According to HSE06 hybrid DFT, Ba5Sc2Sn2O11F2 (space group I4/mmm) has a calculated band gap of 3.32 eV.

At the HSE06 hybrid DFT level, orthorhombic copper germanate (space group Pmma) shows a calculated band gap of 3.87 eV. As measured, it has an optical gap of 3.5 eV (roughly, at an unstated temperature, from the absorption edge).